At the PET-OMat-S (machine-learned potential) level, cubic Nb₃W₅ (Im3̄m) (keeping the V₃W₅ lattice) shows a lowest optical phonon at the zone centre (negative if imaginary) of 158.6 cm⁻¹.

According to evGW@r2SCAN, cubic ordered Mg₀.₇₅Hg₀.₂₅S (P4̄3m) (under 1 GPa) has a calculated band gap of 3.9 eV.

In the lab, unstrained AsGeSe (Pnna) shows a volume of 24.94 Å³/atom (diffraction). At the r2SCAN+D3(BJ) level, orthorhombic AsGeSe (Pnna) ((001) plane strained biaxially by +3%) shows a volume of 26 Å³/atom.

Measurements on unstrained GeS (amorphous) find a density of 3.31 g/cm³. According to r2SCAN+rVV10, GeS (P3m1) (-1% biaxial strain in the (0001) plane) has a lattice constant a of 3.431 Å, a lattice constant c of 4.584 Å, a density of 3.720 g/cm³, a mean distance to the nearest neighbour of 2.402 Å, a shortest distance from Ge to its first shell of neighbours of 2.402 Å and a longest distance from Ge to its first shell of neighbours of 2.402 Å.

According to N12, monoclinic HgK₂S₃SeSi (Cm) has a mean electronic relative permittivity of 5.043 and a long-wavelength refractive index (mean over directions) of 2.246.

According to DFT-HSE06, trigonal LaPt₂Si₂Zn (P3̄m1) (remark: doubtful: it includes the strain energy of another functional's geometry) has a formation energy of -1.0 eV/atom.

According to DFT-PBEsol, tetragonal KLiSe (P4/nmm) (under 1.5 GPa) has a calculated smallest direct gap of 2.822 eV.

At the rVV10 level, monoclinic NbS₄W (C2/m) shows a formation energy of -0.9 eV/atom.

At the DFT-PBEsol level, rhombohedral F₆InLa (R3̄) shows a lowest optical phonon at the zone centre (negative if imaginary) of 26.96 cm⁻¹, a mean electronic relative permittivity of 2.083, a long-wavelength refractive index (mean over directions) of 1.443 and a birefringence (extraordinary less ordinary index) of 0.001.

When OsSe2 (Pa-3) is measured, the formation enthalpy is -120.1 kJ/mol (298.15 K). At the DFT-r2SCAN level, OsSe2 (Pa-3) shows a formation energy of -0.3 eV/atom.

At the r2SCAN+SOC level, trigonal Cu₂Ga₂ScY (P3̄m1) (under 3 GPa) shows a density of states within about 0.2 eV of the Fermi level of 0.378 states/eV per atom.

At the AM05 level, Na4Mg2Zn2Sb3As (Fmm2) (remark: doubtful: the cell and its end members may not have kept one structure) shows an energy of mixing from Na2MgZnAs2 and Na2MgZnSb2 in the P-4m2 structure of -1.910 meV/atom.

According to DFT-PBEsol, Li6S2Se (I4/mmm) (+1.5% biaxial strain in the (001) plane) has a lowest optical phonon at the zone centre (negative if imaginary) of 116.0 cm⁻¹, a mean electronic relative permittivity of 4.103, a long-wavelength refractive index (mean over directions) of 2.026 and a birefringence (extraordinary less ordinary index) of -0.004.

According to DFT-HSE06, alpha-O₃SiSr (C2/c) has a calculated smallest direct gap of 6.498 eV.

At the DFT-r2SCAN level, cubic AsZr₃ (Pm3̄n) shows a formation energy of -0.5 eV/atom.

At the DFT-HSE06 level, tetragonal In₂Pd (I4/mcm) (remark: doubtful) shows a density of states within about 0.2 eV of the Fermi level of 0.325 states/eV per atom.

Measurements on KNa2Sb (Fm-3m) find a band gap of 1.0 eV. At the DFT-HSE06 level, rhombohedral KNa₂Sb (R3m) shows a calculated band gap of 0.7 eV.

According to DFT-r2SCAN, hexagonal KPZn (P6₃/mmc) has a lowest optical phonon at the zone centre (negative if imaginary) of 59.80 cm⁻¹.

According to DFT-PBEsol, hexagonal ordered LaCuGe₀.₅Sn₀.₅ (P6̄m2) has a formation energy of -0.6 eV/atom.

At the r2SCAN+SOC level, hexagonal BPt₂ (P6₃/mmc) shows a density of states within about 0.2 eV of the Fermi level of 0.546 states/eV per atom.

At the DFT-HSE06 level, monoclinic Ni₃Sn₄ (C2/m) (+3.6% shear, axes [010] and [100]) shows a lowest optical phonon at the zone centre (negative if imaginary) of 98.36 cm⁻¹.

According to DFT-HSE06, cubic ordered Sc₃Si₀.₅Ge₀.₅C (Fm3̄m) ((001) plane strained biaxially by -0.8%) (remark: without LO-TO splitting) has a highest zone-center phonon of 612 cm-1.

According to DFT-PBEsol, tetragonal Cu₃Ta (P4/mmm) has a volume of 13 Å³/atom.

At the rVV10 level, trigonal Mo₃Se₂Te₆Ti (P3m1) shows an elastic constant C33 of 48.76 GPa, an elastic constant C44 of 11.42 GPa and a Poisson's ratio (Hill average) of 0.265.

According to EAM (force field), orthorhombic AlPt₂ (Cmc2₁) (remark: doubtful: it relaxed to a cell whose proportions differ from the given one's by over 8%) has a bulk modulus of 184 GPa.

According to DFT-PBEsol, tetragonal NbPd₅Zn (P4/mmm) has a volume of 15 Å³/atom.

According to PET-MAD-S 1.6 (machine-learned potential), monoclinic S₅Sn₂ (C2/m) has a formation energy of 0.0 eV/atom.

At the DFT-HSE06 level, tetragonal Fe₂PdPt (P4/mmm) ((001) plane strained biaxially by +0.8%) shows a volume of 14 Å³/atom.

According to DFT-r2SCAN, Mn3CoSn8 (P422) has a magnetic moment of 0.1 μB/atom.

At the DFT-PBEsol level, rhombohedral C₃MoTaW (R3) shows a volume of 11 Å³/atom.

At the optB88-vdW level, cubic AlGaRuZn (F4̄3m) shows a density of states within about 0.2 eV of the Fermi level of 0.630 states/eV per atom and a mean Fermi velocity of 4.797 10⁵ m/s.

At the DFT-HSE06 level, monoclinic ordered SrSe₀.₂S₀.₆Te₀.₂ (Cm) shows a calculated band gap of 3.0 eV.